Computed values

At the r2SCAN+D3(BJ) level, ScSF (space group Pmmn) (remark: doubtful) shows an orientationally averaged effective hole mass (harmonic average) of 0.615 mₑ.
According to SevenNet-l3i5 (machine-learned potential), CaCu3Si2 (space group P6/mmm) has a bulk modulus K of 99 GPa.
According to HSE06+D3, C8H8N18O8 (space group P-1) (biaxial ε∥ = -1%, (001) plane) has a cell length a of 7.529 Å, a lattice constant b of 7.885 Å, a unit-cell edge length c of 7.970 Å, a density ρ of 1.860 g/cm^3, a ⟨dNN⟩ of 1.191 Å and a minimum distance from O to its nearest neighbors of 1.216 Å. As measured, C8H8N18O8 (P-1) has a = 7.539, b = 7.872, c = 7.974 Å (single crystal, 85 K, single-crystal X-ray diffraction, on the paper's own axes).
At the DFT-LDA level, Na2BeGeP2 (space group P3m1) shows an orientationally averaged effective hole mass (harmonic average) of 0.638 mₑ, a polycrystalline shear modulus in the Voigt-Reuss-Hill approximation of 26.10 GPa, a VRH Young's modulus of 66.82 GPa, an elastic constant C11 of 147.7 GPa and an elastic constant C12 of 35.10 GPa.
According to DD-r2SCANH, HgB2C8N8 (space group P-3m1) has a computed band gap of 8.71 eV.
At the MACE-MPA-0 (machine-learned potential) level, Ni7Cu3 (space group C2/m) shows a volume of 11.2 Å^3/atom.
According to HSE12s, Co3Ag4Cu5 (space group P3m1) has an electronic DOS in a window of about ±0.4 eV centered on the Fermi energy of 0.251 states/eV per atom, a spin polarisation near the Fermi level of -8.89 % and a largest local magnetic moment (spin contribution) of 2.515 μB.
At the DFT-LDA level, La2BiTe (space group Cmme) shows a volume of 33.5 Å^3/atom.
At the SG4 level, CsSrBi (space group P4/nmm) (under 3 GPa) shows a bulk modulus K of 26 GPa.
According to r2SCAN+SOC, Ba2Cu2BiSb (space group P-4m2) has a ΔHf of -0.51 eV per atom.
At the DFT-LDA level, cerium nitride (space group Fm-3m) shows an electronic DOS in a window of about ±0.2 eV centered on the Fermi energy of 1.391 states/eV per atom and an average Fermi velocity of 2.061 10⁵ m/s.
According to r2SCAN+D3(BJ), ZrMo3S7Te (space group P3m1) has a ΔHf of -1.02 eV per atom.
At the MACE-MPA-0+D3(BJ) (machine-learned potential) level, Li2MgCdSb2 (space group P-4m2) shows a ΔHf of -0.44 eV per atom.
At the TM level, CoCu (space group P3m1) shows a magnetization M of 0.81 Bohr magnetons per atom.
At the PET-MAD-S 1.6 (machine-learned potential) level, YAgTeSe (space group P2/m) shows a lowest zone-center optical phonon frequency (negative if imaginary) of -34.97 cm⁻¹.
According to HLE17, CaPbHgO2Cl2 (space group Cm) has a me* of 0.86 mₑ.
According to DFT (PBEsol), TlCuCdS2 (space group P2/c) has a bulk modulus K of 31 GPa.
According to PET-MAD-S 1.6 (machine-learned potential), IrPb2 (space group Fm-3m) has a bulk modulus K of 88 GPa.
According to SOGGA, FeCo2Pt5 (space group Cmmm) has a magnetization M of 1.07 Bohr magnetons per atom.
At the SCAN level, PtNi3Ge2 (space group P4mm) (remark: doubtful: it includes the strain energy of another functional's geometry) shows a ΔHf of -0.38 eV per atom.
At the r2SCAN meta-GGA level, α-WB (space group I41/amd) (-0.5% biaxial strain in the (110) plane) shows a cell length a of 3.129 Å, a unit-cell edge length c of 16.82 Å, a density ρ of 15.70 g/cm^3, a ⟨dNN⟩ of 2.096 Å, a minimum distance from B to its nearest neighbors of 1.884 Å and a distance from B to its farthest first-shell neighbor of 1.884 Å. As measured, unstrained WB (α-MoB type, tetragonal, I41/amd) has a = 3.115, c = 16.92 Å. As measured, unstrained WB (δ, tetragonal, I41/amd) has a density of 15.74 g/cm³ (theoretical (X-ray) density).
According to HSE06 hybrid DFT, GeSiCSn (space group I212121) has a computed minimum direct energy gap of 1.405 eV and an orientationally averaged effective hole mass (harmonic average) of 0.263 mₑ.
According to HSE06 hybrid DFT, Sr2InBiO2Te3 (space group Cm) has a mean radius of the first coordination shell around the indium site of 2.063 Å.
According to PET-OMat-S (machine-learned potential), CoNi4Ag3 (space group P4mm) has a ΔHf of 0.21 eV per atom.